In the lab, NiZn (Pm-3m) shows a volume of 12.30 Å³/atom (diffraction). DFT-r2SCAN gives β-NiZn [Pm-3m] an atomic volume of 11.6 Å³/atom. As measured, SrPtCd (Pnma) has a volume of 24.41 Å³/atom (298 K, diffraction). r²SCAN+rVV10 gives SrPtCd [#62] an atomic volume of 23.8 Å³/atom. DFT-r2SCAN gives YHf₄N [#15] an atomic volume of 20.4 Å³/atom. r²SCAN+rVV10 predicts that ordered ZnTe₀.₂₅S₀.₇₅ [#31] has an atomic volume of 21.3 Å³/atom. DFT-r2SCAN predicts that CdZr(AsO₄)₂ [#119] has an atomic volume of 12.2 Å³/atom. DFT-r2SCAN gives CaSeO₃ [#14] an atomic volume of 14.2 Å³/atom. In the lab, CuI (F-43m) shows a volume of 29.08 Å³/atom (diffraction). r²SCAN+rVV10 gives gamma-CuI an atomic volume of 26.7 Å³/atom. DFT-r2SCAN gives Ti15TaS32 [R-3m] an atomic volume of 19.8 Å³/atom. r²SCAN+rVV10 predicts that RbErZnTe₃ [#63] has an atomic volume of 33.5 Å³/atom. DFT-r2SCAN gives HfRe₂ [#194] an atomic volume of 17.1 Å³/atom. r²SCAN+rVV10 gives Zr2Co2In [P4/mbm] an atomic volume of 17.2 Å³/atom. DFT-r2SCAN predicts that Na₂Pb(BO₃)₂ [#148] has an atomic volume of 11.3 Å³/atom. When Y2Mo3O12 (P-421m) is measured, the volume is 16.54 Å³/atom (293 K, diffraction). r²SCAN+U predicts that Y2Mo3O12 [C2/c] has an atomic volume of 13.4 Å³/atom. r²SCAN+U predicts that ScVMoO₇ [#2] has an atomic volume of 15.5 Å³/atom. Measurements on Y (P63/mmc) find a volume of 33.18 Å³/atom (diffraction). DFT-r2SCAN gives hcp Y [P63/mmc] (no spin) an atomic volume of 33.5 Å³/atom. r²SCANh gives Li16Ta15NbO48 [Cm] an atomic volume of 10.1 Å³/atom. r²SCAN+rVV10 predicts that La4Bi2O [Cmcm] (no spin) has an atomic volume of 29.6 Å³/atom. DFT-r2SCAN gives Y₂CoNi₅ [#160] an atomic volume of 14.2 Å³/atom. DFT-r2SCAN gives Zr2Ru [Fd-3m] an atomic volume of 19.9 Å³/atom. r²SCAN+rVV10 gives K₂Pt₂Sn [#15] an atomic volume of 26.2 Å³/atom. In the lab, SmVO4 (I41/amd) shows a volume of 13.89 Å³/atom (diffraction). DFT-HSE06 gives scheelite SmVO₄ an atomic volume of 12.4 Å³/atom. DFT-r2SCAN predicts that VNiAl [P4mm] has an atomic volume of 12.7 Å³/atom. DFT-r2SCAN gives CaCu₃Mn₃RuO₁₂ [#148] an atomic volume of 9.5 Å³/atom. r²SCAN+rVV10 gives Hg₈Cd₇MoTe₈S₈ [#1] an atomic volume of 29.6 Å³/atom. DFT-HSE06 gives Ga₄SnSb₂Se [#121] an atomic volume of 28.0 Å³/atom. DFT-r2SCAN gives HoNiSb₂ [#129] an atomic volume of 21.9 Å³/atom. DFT-r2SCAN gives LaSbS3 [P212121] an atomic volume of 24.6 Å³/atom. r²SCAN+rVV10 predicts that Pd₃Bi₂S₂ [#12] has an atomic volume of 20.8 Å³/atom. r²SCAN+rVV10 predicts that KNaS₃ [#36] has an atomic volume of 24.7 Å³/atom. r²SCAN+rVV10 predicts that Ba₃ZnO₄ [#15] (nonmagnetic calculation) has an atomic volume of 18.7 Å³/atom. r²SCAN+rVV10 predicts that Y₇ScO₁₂ [#15] has an atomic volume of 14.4 Å³/atom. As measured, LaHg2 (P6/mmm) has a volume of 25.83 Å³/atom (diffraction). r²SCAN+rVV10 predicts that LaHg₂ [#191] has an atomic volume of 25.8 Å³/atom.